DFT results

1. TiNbSi$_2$As$_2$ (space group P4mm), neutral vacant As site (next to 4 As, 4 Nb and 1 Ti), 24-atom supercell, elemental reference states: SevenNet-l3i5 (machine-learned potential) formation energy 2.71 eV
2. Pd$_4$Ni$_4$Pt (space group I4/mmm): HISS volume 13.9 Å³/atom
3. Nb2Pd9Sb (space group P4/mmm): WC density of states within about 0.4 eV of the Fermi level 0.723 states/eV per atom
4. SrNiCu$_2$Ga$_4$ (space group R$\bar{3}$m), Zn-on-Ni substitution, site fraction 1/4: hybrid DFT (HSE06) density of states within about 0.4 eV of the Fermi level 0.269 states/eV per atom
5. Au$_4$Ag$_2$Li$_2$Cd (space group C2/m): PET-OMAD-S (machine-learned potential) formation energy -0.28 eV/atom
6. V3N2 (space group R-3c), (0001) surface, 9.4 Å film: DFT (LDA) density of states within about 0.2 eV of the Fermi level 0.859 states/eV per atom
7. Au$_5$SiSb (space group P4/mmm), neutral interstitial N, calculated in a cell of 28 atoms: DFT (LDA) density of states within about 0.4 eV of the Fermi level 0.293 states/eV per atom
8. TaSe2 (space group P-6m2), sheet, 2 layers: HSE06+D3(BJ) work function 5.61 eV [observed: TaSe2 (P63/mmc): work function = 5.5 eV (film, 4 layers, in-situ ultraviolet photoemission)]
9. Cd$_2$Hg$_2$ZnS$_5$ (010) (space group Cm), 4.1 Å slab: HSE12s ionization potential 6.47 eV
10. CoPdSi4 (space group R-3m): DFT (PBEsol) formation energy -0.44 eV/atom
11. Ti$_5$Sn$_3$ (space group P6$_3$/mcm): SG4 density of states within about 0.4 eV of the Fermi level 0.962 states/eV per atom
12. CsK2Au2 (space group Cmc21): DFT (PBEsol) formation energy -0.14 eV/atom
13. monoclinic AlNbO4 (space group C2/m), P substituting for O (site 1 of 4), 1 in 32: DFT (PBEsol) computed gap between filled and empty levels 0.642 eV
14. In$_3$GaSe$_3$S (space group Pm): rVV10 shear modulus (Hill average) 14.92 GPa, Young's modulus (Hill average) 38.14 GPa, Poisson's ratio (Hill average) 0.278
15. CdBe$_2$Se$_3$ (space group Cc): hybrid DFT (HSE06) formation energy -0.83 eV/atom
16. Fe5Pt4Pd (space group P2/m), (110) surface, 4.6 Å film: HSE12s (remark: doubtful: it includes the strain energy of another functional's geometry) surface energy 1.81 J/m2
17. Sc$_2$Rh$_5$P$_2$ (space group P4/mmm): LAK density of states within about 0.4 eV of the Fermi level 0.481 states/eV per atom
18. Sc$_3$ZnGa$_3$Ge$_2$ (10$\bar{1}$0) (space group P$\bar{6}$2m), 5.9 Å slab: DFT (LDA) density of states within about 0.2 eV of the Fermi level 0.409 states/eV per atom
19. B2 VTc (110), 6.3 Å slab: v2-sregTM work function 4.88 eV
20. ordered Ga$_{0.875}$Al$_{0.125}$Sb (space group R3m), neutral Al-on-Sb antisite (site 3 of 8), calculated in a cell of 48 atoms: hybrid DFT (HSE06) computed widest gap near the Fermi level 0.242 eV, computed gap between filled and empty levels 0.000 eV
21. Cd4HgTe2Se3 (space group Cm): DFT (PBEsol) lattice constant c 18.27 Å, density 6.170 g/cm³, mean distance to the nearest neighbour 2.675 Å, mean distance from Te to its 4 nearest neighbours 2.784 Å
22. SrY$_3$Zn$_4$ (space group P4/mmm), neutral Zn-on-Sr antisite, calculated in a cell of 32 atoms: hybrid DFT (HSE06) density of states within about 0.4 eV of the Fermi level 0.599 states/eV per atom
23. Ti3Nb13 (space group Amm2), Mo substituting for Ti (next to 12 Nb and 2 Ti), 1 in 6: DFT (PBEsol) substitution energy -0.34 eV
24. Nb$_3$V$_4$Sn$_2$ (11$\bar{2}$0) (space group P$\bar{3}$m1), 9.0 Å slab: r2SCAN+SOC (remark: doubtful: it includes the strain energy of another functional's geometry) surface energy 2.02 J/m2